tetragonal Ru2YSiP (space group I4mm) by MACE-MPA-0 (machine-learned potential) → isotropic shear modulus μ (Hill approximation) 77.06 GPa, modulus of elasticity (Hill average) 195.2 GPa, elastic constant C11 254.5 GPa, elastic constant C12 98.86 GPa, elastic constant C13 88.13 GPa, elastic constant C33 203.6 GPa
trigonal RhCaO6Br (space group P312) by DFT-PBEsol (remark: without LO-TO splitting) → maximum zone-center phonon frequency (no LO-TO splitting) 683 cm^-1
TaNb3As2P2 (space group Cm), -1.2% biaxial strain in the (001) plane by DFT (r2SCAN) → E_strained − E_unstrained 4.511 meV per atom, average in-plane normal stress (+ tensile, − compressive) -3.696 GPa
NbWV2Si4 (space group Pmm2), on the lattice of NbWTi2Si4 by DFT (r2SCAN) → mean nearest-neighbour (NN) spacing 2.588 Å, average distance from the V site to its 12 nearest neighbors 2.763 Å
hexagonal CuMgAs (space group P6_3/mmc) by DFT-PBEsol → formation energy -0.3 eV per atom
A-La2O3, uniaxial strain ε = -1% along [1-100] by vdW-DF-cx → atomic volume 16 Å3/atom; vs measured: unstrained La2O3 (Ia-3): volume = 18.62 Å³/atom (diffraction)
tetragonal GaZnAgTi (space group P4mm) by LAK → formation energy -0.1 eV per atom
orthorhombic PdK2S2 (space group Cmc2_1) by DFT (r2SCAN) → formation energy -1.1 eV per atom
orthorhombic Nb3Ta (space group Cmcm) by DFT-PBEsol → bulk modulus B0 190 GPa
rhombohedral CaB2SiO6 (space group R-3), ε_biax = +2% in the (11-20) plane by DFT-PBEsol → calculated energy band gap 5.8 eV
monoclinic CdAg2SiSe3Te (space group Cm), ε_biax = +1.5% in the (100) plane by PET-OMAD-S (machine-learned potential) → E_strained − E_unstrained 2.870 meV per atom, average in-plane normal stress (+ tensile, − compressive) 1.172 GPa
orthorhombic NbTi3Si2 (space group Cmmm) by DFT-PBEsol → near-Fermi-level density of states (DOS, window half-width ≈ 0.2 eV) 0.800 states/eV per atom, isotropic shear modulus μ (Hill approximation) 60.93 GPa, modulus of elasticity (Hill average) 161.4 GPa, isotropically averaged Drude plasma energy 3.431 eV, (ρλ)_avg over directions 12.52 10⁻¹⁶ Ω m², isotropic Poisson ratio (VRH) 0.324
hexagonal PdIrGe (space group P-62m) by TM → calculated energy band gap 0.0 eV
PbNb2O6 (space group C2/m) by MACE-MPA-0 (machine-learned potential) → formation energy -2.5 eV per atom
tetragonal ZrScSi2As2 (space group P4mm) by PET-MAD-S 1.6 (machine-learned potential) → elastic constant C44 9.66 GPa, isotropic Poisson ratio (VRH) 0.347, longitudinal wave velocity of the polycrystalline aggregate 5.211 km/s, transverse wave speed cT in a polycrystalline solid 2.521 km/s, elastic-constant Debye temperature TD 320.2 K
trigonal Mg4Cd2S3Se3 (space group P3m1) by DFT-PBEsol → calculated lowest direct bandgap 1.466 eV
Y6AlCr2N3 (space group C2/m) by PET-OMat-S (machine-learned potential) (remark: not the ground state) → transverse wave speed cT in a polycrystalline solid 2.829 km/s, elastic-constant Debye temperature TD 345.3 K
orthorhombic LuLaS3 (space group Cmcm) by DFT (r2SCAN) → hole conductivity effective mass (directional harmonic mean) 0.569 m_0
tetragonal AlNi2Mo (space group P4/mmm) by MACE-MPA-0 (machine-learned potential) → elastic constant C44 135.4 GPa, isotropic Poisson ratio (VRH) 0.314, longitudinal wave velocity of the polycrystalline aggregate 6.394 km/s, transverse wave speed cT in a polycrystalline solid 3.328 km/s, elastic-constant Debye temperature TD 477.6 K
YAu2Al (space group Fm-3m) by RPA@r2SCAN → formation energy -0.7 eV per atom
tetragonal Pt2NbCd (space group P4/mmm) by r2SCAN+rVV10 → atomic volume 16 Å3/atom
Sn2AsS (space group R-3m), -1.2% uniaxial strain along [11-20] by HISS → near-Fermi-level density of states (DOS, window half-width ≈ 0.2 eV) 0.392 states/eV per atom, ⟨vF⟩ 7.743 10⁵ m/s, E_strained − E_unstrained 0.313 meV per atom, applied uniaxial stress (σ > 0 for tension) -0.493 GPa
orthorhombic Al3Ag (space group Pmmm), using the NiAl3 cell parameters by DFT-PBEsol (remark: doubtful: two programs disagree under PBEsol) → ⟨vF⟩ 10.04 10⁵ m/s
cubic CrNb3C4 (space group Pm-3m), ε_biax = +1% in the (001) plane by PET-OMat-S (machine-learned potential) → atomic volume 11 Å3/atom
stannite ZnCu2GeSe4 (space group I-42m), uniaxial strain ε = -1.2% along [100] by PET-MAD-S 1.6 (machine-learned potential) → lowest q = 0 optical phonon frequency ν_opt (minus sign if imaginary) 62.38 cm^-1
cubic PtYSb (space group F-43m) by DFT (LDA) → calculated lowest direct bandgap 0.433 eV; vs measured: band gap = 0.16 eV (high-temperature resistivity)
rhombohedral InGaS2 (space group R-3m) by MACE-MPA-0 (machine-learned potential) → bulk modulus B0 52 GPa
orthorhombic PbGe2Si5 (space group Pmm2) by MACE-MPA-0 (machine-learned potential) → isotropic shear modulus μ (Hill approximation) 30.00 GPa, modulus of elasticity (Hill average) 78.32 GPa, isotropic Poisson ratio (VRH) 0.305, longitudinal wave velocity of the polycrystalline aggregate 4.939 km/s, transverse wave speed cT in a polycrystalline solid 2.615 km/s, elastic-constant Debye temperature TD 304.6 K
Ag3In (space group P63/mmc) by DFT-PBEsol → atomic volume 18 Å3/atom; vs measured: Ag3In (Pm-3m): volume = 17.79 Å³/atom (diffraction)
rhombohedral CdNS3 (space group R-3) by optB88-vdW → near-Fermi-level density of states (DOS, window half-width ≈ 0.4 eV) 0.172 states/eV per atom
tetragonal Ga2CuPt (space group I-4m2) by PET-OMat-S (machine-learned potential) → atomic volume 15 Å3/atom
Hg3Se2Te (space group Imm2) by DFT-PBEsol → atomic volume 31 Å3/atom